Calculated properties

Within GGA-PBEsol, orthorhombic ZnHgCdTe3(100) [Imm2, #44] (t_film = 4.5 Å) is found to have a calculated smallest direct gap of 1.631 eV.
An ultrathin sheet of hexagonal aluminium nitride (AlN) [P-6m2, #187] (layer number N = 1) was studied in rVV10, where its ionization energy equals 5.39 eV. As measured, AlN (P63mc) has an ionisation energy of 9.5 eV (air-exposed epitaxial film, unchanged after sputter and anneal, synchrotron ARUPS).
Neutral V(Si) (5-fold site) in tetragonal AuSrSi3 [I4mm, #107] (periodic cell with 25 atoms) was studied in r2SCAN meta-GGA, where its density of states within about 0.4 eV of the Fermi level equals 0.253 states/eV per atom.
monoclinic NbScP2Br2 [Pm, #6] was studied in PBE+D3(BJ), where its calculated band gap equals 0.64 eV.
Within vdW-DF-C09, Ca2ZnWO6 [P21/c] is found to have a hole mass (harmonic mean over directions) of 0.798 m_e.
Within DFT-LDA, In(Sn) (site 1 of 2) in trigonal PtSnS4 [P3m1, #156] (site fraction 1/6) (remark: doubtful: it includes the strain energy of another functional's geometry) is found to have a substitution energy of 0.35 eV.
Within GGA-PBE, monoclinic ordered Hf3Zr0.5Ti0.5CN3 [Pm, #6] is found to have a calculated band gap of 0.00 eV.
Within GGA-PBEsol, O substituting for N (site 8 of 8) in Ge3Si3N8 [Pm] (6.25% O) is found to have a lattice constant a of 7.957 Å, a lattice constant b of 3.003 Å, a lattice constant c of 7.887 Å, a mean distance from the doped site to its 3 nearest neighbours of 1.876 Å and a change in volume per atom of 1.158 %.
A sheet of AlBN2 was studied in DFT-LDA (remark: doubtful: the cell and its end members may not have kept one structure), where its energy of mixing from BN and AlN as such sheets equals 289.2 meV/atom.
Mo substituting for Hf in HfZr3C4 [Cmmm] (under -2.4% of biaxial strain in the (110) plane, 1 in 4) was studied in GGA-PBEsol, where its density of states within about 0.4 eV of the Fermi level equals 0.222 states/eV per atom.
Bi2TeSe [P3m1] was studied in DFT-LDA, where its calculated gap between filled and empty levels equals 0.118 eV and its calculated widest gap near the Fermi level equals 0.235 eV.
orthorhombic ordered GaP0.5As0.5 [Pmn21, #31] was studied in GGA-PBEsol, where its shear modulus (Hill average) equals 48.03 GPa, its Young's modulus (Hill average) equals 119.2 GPa, its Poisson's ratio (Hill average) equals 0.241, its Vickers hardness (empirical estimate) equals 7.252 GPa, its longitudinal speed of sound in a polycrystal equals 5.431 km/s and its transverse speed of sound in a polycrystal equals 3.172 km/s.
monoclinic ordered Al0.625In0.375N [Cm, #8] was studied in RPBE (remark: doubtful: it includes the strain energy of another functional's geometry), where its energy of formation equals -0.60 eV/atom.
An ultrathin sheet of monoclinic NbLuSe6 [Pm, #6] (layer number N = 1) was studied in PBE+D3(BJ) (remark: doubtful), where its density of states within about 0.2 eV of the Fermi level equals 0.223 states/eV per atom.
The (11-20) surface of MnHgSeTe [P3m1] (4.4 Å film) was studied in GGA-PBEsol (remark: not the ground state), where its ionization energy equals 4.90 eV.
Within HSE06 hybrid DFT, a sheet of WS2 [P63/mmc] (1 layer) is found to have an ionization energy of 6.07 eV. Experiment gives WS2 (R3m) an ionisation energy of 5.74 eV (film, 1 layer).